Tl2AgTaS4 (P21/c): theory against experiment

Volume
- experiment: 25.83 Å³/atom (diffraction)
- calculated, r2SCAN+rVV10: 25.93 Å³/atom